Calculated properties

- monoclinic Co3ZnGa3 [#11]: r²SCAN formation energy from the elements -0.16 eV atom⁻¹
- B20 PtAl [P213]: r²SCAN formation energy from the elements -1.11 eV atom⁻¹ [lab value: formation enthalpy -199.9 kJ/mol (quoted from the de Boer and Pretorius compilations)]
- hexagonal LuPtAu [#189]: r²SCAN formation energy from the elements -1.01 eV atom⁻¹
- SrTeF6 [P21/c]: r²SCAN formation energy from the elements -3.00 eV atom⁻¹
- monoclinic Na2HfGeO5 [#14], NM calculation: r²SCAN formation energy from the elements -2.51 eV atom⁻¹
- tetragonal Li17MgFe18Se20S16 [#82]: r2SCAN+rVV10 formation energy from the elements -0.84 eV atom⁻¹
- monoclinic LiBe4In4Al5Si6N20 [#7]: HSE06 formation energy from the elements -1.02 eV atom⁻¹
- Ba3Os2C4 [Cmmm]: r²SCAN formation energy from the elements 0.20 eV atom⁻¹